Calculated properties

Q: What does DFT (PBEsol) give for MoCo5Al2 (R-3m) (remark: doubtful)?
A: The E_f is -0.20 eV atom⁻¹.

Task: estimate the TPSS result for Ta2SnS2Se4 (P3m1) (remark: doubtful: it includes the strain energy of another functional's geometry).
Answer: E_f -0.58 eV atom⁻¹

Q: What does hybrid DFT (HSE06) give for CsIBr (Cm) (remark: doubtful: it includes the strain energy of another functional's geometry)?
A: The E_f is -1.28 eV atom⁻¹.

Q: What does MACE-MPA-0 (machine-learned potential) give for AlGa (Amm2)?
A: The E_f is 0.04 eV atom⁻¹.

Task: estimate the rev-vdW-DF2 result for PdAgBr6 (C2/m).
Answer: E_f -0.44 eV atom⁻¹

Q: What does PET-OMat-S (machine-learned potential) give for Mg4Ta4FeRu3Ni4 (P-43m)?
A: The E_f is -0.18 eV atom⁻¹.

Q: What does PET-OMAD-S (machine-learned potential) give for CuInGa4Se8 (P-42m)?
A: The E_f is -0.52 eV atom⁻¹.

Task: estimate the DFT (PBEsol) result for Au5Sn (P2/m).
Answer: E_f -0.03 eV atom⁻¹
In experiments on Au5Sn (ζ′, hcp, R32), the formation enthalpy is -34.8 kJ/mol, or -0.0601 eV/atom.

Q: What does DFT (PBEsol) give for Ca3Au2AgTl3 (P-62m)?
A: The E_f is -0.51 eV atom⁻¹.

Task: estimate the RPA@r2SCAN result for MgCo2Ge (P4/mmm) (remark: doubtful: it includes the strain energy of another functional's geometry).
Answer: E_f -0.04 eV atom⁻¹

Q: What does hybrid DFT (HSE06) give for CsCl-type PdIn?
A: The E_f is -0.72 eV atom⁻¹.
Experiment gives PdIn (Pm-3m) a formation enthalpy of -0.6364 eV/atom (powder, 320 K, liquid-tin solution calorimetry).

Task: estimate the DFT (PBEsol) result for CaMgPb2P4 (Aem2).
Answer: E_f -0.10 eV atom⁻¹